| Formula | Space group | System | Theory | Volume [A^3/atom] | experiment |
|---|---|---|---|---|---|
| tetragonal CaScAs | P4/nmm, #129 | - | MACE-MPA-0 (machine-learned potential) | 23.5 | - |
| triclinic ordered NbOI0.5Br1.5 | P1, #1 | uniaxial strain ε = +2% along [010] | HSE06+D3(BJ) | 23.1 | - |
| rhombohedral ordered CdS0.4Se0.6 | R3m, #160 | - | rev-vdW-DF2 | 28.3 | - |
| Ag4CdN2 | R-3m | - | PET-OMAD-S (machine-learned potential) | 16.2 | - |
| Si6GeCSn4 | C2 | +2.4% biaxial strain in the (001) plane | HISS | 22.9 | - |
| monoclinic Ga2AlPAs2 | Cm, #8 | - | SOGGA11 | 22.0 | - |
| rhombohedral ordered BeS0.2Te0.8 | R3m, #160 | - | r²SCAN | 21.0 | - |
| tetragonal Zr2TiAuN | P4/mmm, #123 | - | GGA-PBEsol | 16.0 | - |
| hexagonal Cu3Si | P6_3/mmc, #194 | - | r²SCAN | 11.6 | - |
| monoclinic InAl6Sb3As4 | C2/m, #12 | at 2 GPa | HSE | 20.5 | - |
| γ''-NbNi3 | I4/mmm | - | MS0 | 11.9 | volume 12.14 Å³/atom (diffraction) |
| trigonal SnPbGe2Te6 | P312, #149 | -0.5% isotropic strain within the (0001) plane | r2SCAN+rVV10 | 33.1 | - |
| cubic SiGe2P4 | Fd-3m, #227 | - | GGA-PBEsol | 18.3 | - |
| Al2C | P-3m1 | - | MS0 | 15.1 | - |
| Mg3PI3 | Pm | - | r²SCAN | 34.7 | - |
| orthorhombic In3SbP2As2 | Amm2, #38 | - | r²SCAN | 28.4 | - |
| orthorhombic Cd2MgSeTe2 | Imm2, #44 | - | r²SCAN | 32.3 | - |
| tetragonal GaGe2Sb | I-42d, #122 | - | GGA-PBEsol | 25.9 | - |
| SiO2 | P6322 | +2.4% uniaxial strain along [0001] | AM05 | 16.3 | unstrained SiO2 (P3221): volume 12.54 Å³/atom (diffraction) |
| cubic CoNi3Si8 | Pm-3m, #221 | uniaxial strain ε = -0.75% along [110] | DFT-LDA | 12.6 | - |
| orthorhombic ordered In0.25Al0.75Sb0.5As0.5 | Amm2, #38 | - | SevenNet-0 (machine-learned potential) | 28.1 | - |
| monoclinic ordered In2S0.5Se0.5 | C2/m, #12 | +1% isotropic strain within the (001) plane | PET-OMAD-S (machine-learned potential) | 25.7 | - |
| rhombohedral ordered Ga0.5Al0.5N | R3m, #160 | +2% isotropic strain within the (0001) plane | SCAN | 11.2 | - |
| tetragonal YCo2SiAs | I4mm, #107 | - | r²SCAN | 15.1 | - |
| orthorhombic ordered Sn0.2Ge0.6Si0.2 | Imm2, #44 | - | r²SCAN | 24.5 | - |
| rhombohedral Ti3Se | R-3c, #167 | - | DFT-LDA | 17.6 | - |
| orthorhombic SrIr2B2 | Fddd, #70 | - | HSE12s | 15.1 | volume 15.19 Å³/atom (diffraction) |
| monoclinic SrPb5Te6 | C2/m, #12 | at 3 GPa | optB88-vdW | 34.4 | - |
| tetragonal Rb2AgNbO4 | I-4, #82 | - | r2SCAN+D3(BJ)-ATM | 19.2 | - |
| cubic Pd3In | Pm-3m, #221 | - | r2SCAN+SOC | 16.0 | - |
| cubic Sc4C3 | I-43d, #220 | - | HISS | 13.2 | - |
| hexagonal NaCdP | P6_3/mmc, #194 | - | HSE | 22.9 | - |